Simulation summary

Task: estimate the HSE06, corrected for spin-orbit coupling result for rock salt YbAs.
Answer: E$_{form}$ -1.13 eV atom⁻¹
As measured, it has a formation enthalpy of -61.8 kcal/mol (NaCl structure).

Q: What does r²SCAN+rVV10, corrected for spin-orbit coupling give for monoclinic Cu$_2$SnS$_3$?
A: The E$_{form}$ is -0.42 eV atom⁻¹.
As measured, it has a formation enthalpy of -263.8 kJ/mol, or -0.4557 eV/atom (powder, measured enthalpy of 2CuS + SnS reaction).

Q: What does hybrid DFT (HSE06) give for LiBa4Ga5Se12 (P-421c)?
A: The E$_{form}$ is -1.39 eV atom⁻¹.

Q: What does DFT (r2SCAN) give for cubic Mg-Cu compound MgCu$_2$ (#227)?
A: The E$_{form}$ is -0.13 eV atom⁻¹.
Experiment gives MgCu2 (Fd-3m) a formation enthalpy of -38.09 kJ/mol (calorimetry).

Q: What does revPBE give for dimorphite (As$_4$S$_3$) (#62) (remark: it relaxed far from the starting structure)?
A: The E$_{form}$ is -0.14 eV atom⁻¹.

Task: estimate the RPBE result for L21 Ru$_2$MnSi.
Answer: E$_{form}$ -0.47 eV atom⁻¹

Task: estimate the vdW-DF2 result for CsVO3 (Pbcm).
Answer: E$_{form}$ -2.69 eV atom⁻¹

Task: estimate the r²SCAN-L result for L21 Ni$_2$VGa.
Answer: E$_{form}$ -0.27 eV atom⁻¹

Q: What does optB88-vdW give for Ni3S2 (R32)?
A: The E$_{form}$ is -0.41 eV atom⁻¹.
Experimentally, it has a formation enthalpy of -48.5 kcal/mol (heazlewoodite).

Q: What does hybrid DFT (HSE06) give for ReB4 (P63/mmc)?
A: The E$_{form}$ is -0.22 eV atom⁻¹.

Task: estimate the SCAN result for rock-salt YN (Fm-3m).
Answer: E$_{form}$ -1.98 eV atom⁻¹
In experiments on it, the formation enthalpy is -71.5 kcal/mol (fcc, 298 K).

Q: What does hybrid DFT (HSE06) give for Ba3Tb2P4S16 (Pbcn)?
A: The E$_{form}$ is -1.33 eV atom⁻¹.

Task: estimate the PBE0 result for wolframite-type MgWO4 (P2/c).
Answer: E$_{form}$ -2.46 eV atom⁻¹
Experiment gives it a formation enthalpy of -1515.1 kJ/mol, or -2.6172 eV/atom (298 K).

Q: What does r²SCANh give for chalcopyrite CuGaTe$_2$?
A: The E$_{form}$ is -0.40 eV atom⁻¹.
Measurements on it find a formation enthalpy of -168.2 kJ/mol.

Task: estimate the DFT (PBE) result for CsCl-type TmAu (#221).
Answer: E$_{form}$ -0.90 eV atom⁻¹

Q: What does MACE-MPA-0 (a learned potential that was trained on PBE), at its own relaxed structure and not DFT's give for B2 LuIr (Pm-3m)?
A: The E$_{form}$ is -0.97 eV atom⁻¹.
When LuIr (Pm-3m) is measured, the formation enthalpy is -171 kJ/mol (298 K, high temperature calorimetry).

Task: estimate the RPBE result for cubic Co$_3$Al$_2$Si$_3$O$_{12}$ (#230).
Answer: E$_{form}$ -1.97 eV atom⁻¹

Q: What does hybrid DFT (HSE06) give for α-MgH2 (P42/mnm)?
A: The E$_{form}$ is -0.22 eV atom⁻¹.
Experimentally, MgH2 (P42/mnm) has a formation enthalpy of -75.3 kJ/mol, or -0.26 eV/atom (rutile).

Task: estimate the r²SCAN+rVV10, corrected for spin-orbit coupling result for cubic lithium iodide (LiI) (#225).
Answer: E$_{form}$ -1.35 eV atom⁻¹
When it is measured, the formation enthalpy is -64.8 kcal/mol, or -1.41 eV/atom (single crystal, 298 K).

Task: estimate the r²SCAN, corrected for spin-orbit coupling result for orthorhombic barium bismuth indium sulfide (Ba$_2$BiInS$_5$) (#36).
Answer: E$_{form}$ -1.46 eV atom⁻¹

Q: What does optB86b-vdW give for hexagonal Nb-Au compound NbAu$_2$ (#191)?
A: The E$_{form}$ is -0.17 eV atom⁻¹.

Q: What does r²SCAN+rVV10 give for orthorhombic LiGaS$_2$?
A: The E$_{form}$ is -1.19 eV atom⁻¹.

Task: estimate the HSE06, corrected for spin-orbit coupling result for pyrite-type OsTe$_2$.
Answer: E$_{form}$ -0.23 eV atom⁻¹

Q: What does HSE06, corrected for spin-orbit coupling give for tetragonal CsPb$_2$Br$_5$?
A: The E$_{form}$ is -1.19 eV atom⁻¹.